First-principles data

ordered GaP₀.₈As₀.₂ in I4̄m2, no. 119, on the lattice of In5P4As
functional: LAK
remark: doubtful: the gap is so narrow that the bands may be inverted
conduction-band effective mass: 0.02 m_0

ordered Sn₀.₅Si₀.₅O₂ in F4̄3m, no. 216
functional: PBEsol
bulk elastic modulus: 112 GPa

ordered Si₀.₅Ge₂.₅N₄ in Pm, no. 6, +1.5% uniaxial strain along [001], other dimensions held
functional: PBEsol
energy difference ΔE with respect to the unstrained lattice: 2.612 meV/atom
uniaxial stress (+ tensile, − compressive): 4.612 GPa

ordered NaCuSe₀.₅Te₀.₅ in P4mm, no. 99
functional: HSE06
theoretical band gap Eg: 1.3 eV

Ce2SnS5 in Pbam
functional: LDA
theoretical band gap Eg: 0.0 eV

HfSnO₄ in R3̄m, no. 166
functional: PBEsol
formation energy: -2.5 eV/atom

Hf2V2Si3Ge in Pm, +1.6% biaxial strain in the (001) plane
functional: r2SCAN
largest V–ligand distance in the first coordination shell: 2.911 angstrom
lattice strain Δd/d0 of the (001) planes: -1.587 %

ordered WSe₀.₅Te₁.₅ in Pm, no. 6, +1.5% uniaxial strain along [010]
functional: r2SCAN+D3(BJ)
lattice parameter a: 6.172 angstrom
lattice parameter b: 3.488 angstrom
cell parameter along the c axis: 13.97 angstrom
crystallographic density Dx: 9.173 g/cm3
average distance from each atom to its closest neighbor: 2.681 angstrom
shortest Se–neighbor distance in the first coordination shell: 2.521 angstrom

WC-type HfS in P6̄m2, no. 187
functional: revPBE
mean atomic volume: 18 Å3/atom

Ag₂GaFeTe₄ in I4̄, no. 82
functional: PET-OMat-S (machine-learned potential)
lowest zone-center optical phonon frequency (negative if imaginary): 35.21 cm⁻¹

Fe₆Co₅Pd in Pmmm, no. 47
functional: SevenNet-l3i5 (machine-learned potential)
remark: without LO-TO splitting
highest Γ-point phonon frequency: 323 cm⁻¹

AuCu5Sn6 in C2/m, +1.5% uniaxial strain along [100]
functional: TPSS
mean atomic volume: 20 Å3/atom

SnSbCl in P3m1, no. 156, at 4 GPa
functional: PBE+D3(BJ)
lattice parameter a: 4.238 angstrom
cell parameter along the c axis: 5.218 angstrom
crystallographic density Dx: 5.647 g/cm3
average distance from each atom to its closest neighbor: 2.870 angstrom
shortest Sn–neighbor distance in the first coordination shell: 2.784 angstrom
largest Sn–ligand distance in the first coordination shell: 3.040 angstrom

ScInN2 in R-3m
functional: vdW-DF-cx
conduction-band effective mass: 0.39 m_0

ordered Hg₀.₅Zn₀.₅Se₀.₅Te₀.₅ in R3m, no. 160, -1% uniaxial strain along [11-20]
functional: PET-OMAD-S+D3(BJ) (machine-learned potential)
mean atomic volume: 27 Å3/atom

K₆CTe in P6̄m2, no. 187, on the lattice of K6CSe
functional: r2SCAN
remark: doubtful
average DOS within approximately ±0.2 eV of the Fermi level: 0.326 states/eV per atom

TiCo in R-3m
functional: PBE
crystallographic density Dx: 6.562 g/cm3
average distance from each atom to its closest neighbor: 2.511 angstrom
lattice parameter a: 2.879 angstrom
cell parameter along the c axis: 11.29 angstrom
shortest distance between cobalt and a neighbouring atom: 2.511 angstrom

Ba3HfTi2O9 in Pmm2, -2.4% biaxial strain in the (100) plane
functional: PBE
mean atomic volume: 13 Å3/atom

Co₂Pd in I4/mcm, no. 140, on the lattice of Co2Cu
functional: SCAN
average DOS within approximately ±0.2 eV of the Fermi level: 0.924 states/eV per atom
spin polarization near the Fermi level: -73.40 %
largest local spin magnetic moment μ_spin: 1.967 μ_B

NiSe in P42/mmc
functional: PBEsol
mean atomic volume: 18 Å3/atom
observed: NiSe (P63/mmc): volume = 15.55 Å³/atom (diffraction)

PtCuAl in P3m1, no. 156
functional: EAM (force field)
remark: doubtful: it relaxed to a cell whose proportions differ from the given one's by over 8%
mean atomic volume: 14 Å3/atom

Mg₇SiN₆ in Ibam, no. 72, -1.6% biaxial strain in the (001) plane
functional: PBE
largest N–ligand distance in the first coordination shell: 2.219 angstrom
lattice strain Δd/d0 of the (001) planes: 1.642 %

Ni₅Ga₃ in Cmmm, no. 65, +3% uniaxial strain along [100]
functional: revPBE
theoretical band gap Eg: 0.0 eV

Si₄CGe₃ in Amm2, no. 38, +0.5% uniaxial strain along [010]
functional: PBEsol
lattice parameter a: 3.679 angstrom
lattice parameter b: 7.555 angstrom
cell parameter along the c axis: 10.54 angstrom
crystallographic density Dx: 3.878 g/cm3
average distance from each atom to its closest neighbor: 2.204 angstrom
shortest C–neighbor distance in the first coordination shell: 2.100 angstrom

BaCl₂ in P3̄m1, no. 164
functional: r2SCAN+D3(BJ)
total energy with respect to the P6̄2m structure: 165.5 meV/atom

γ-Si₃N₄, at 8 GPa
functional: GFN1-xTB (tight binding)
theoretical minimum vertical band gap: 4.683 eV
observed: Si3N4 (c (cubic), Fd-3m) at ambient pressure: band gap = 4.8 eV

1T-RhTe₂, -2.4% biaxial strain in the (0001) plane
functional: PBE
lowest zone-center optical phonon frequency (negative if imaginary): 111.9 cm⁻¹

InNbS₂Se₂ in Pm, no. 6, +1.5% uniaxial strain along [001]
functional: revTPSS
remark: doubtful
average DOS within approximately ±0.2 eV of the Fermi level: 0.226 states/eV per atom

AgInOS in P3m1, no. 156
functional: PBEsol
mean atomic volume: 19 Å3/atom

BP in P6₃/mmc, no. 194
functional: PBE0
theoretical minimum vertical band gap: 1.114 eV
observed: BP (F-43m): smallest direct gap = 4.25 eV (film, photo- and electroreflectance)

NbMoS2Se2 in P-6m2
functional: GFN1-xTB (tight binding)
lowest zone-center optical phonon frequency (negative if imaginary): 10.27 cm⁻¹

Cs₂NaAgF₆ in Fm3̄m, no. 225
functional: r2SCAN
remark: doubtful
Na-site bond length averaged over the 6 nearest neighbours: 2.314 angstrom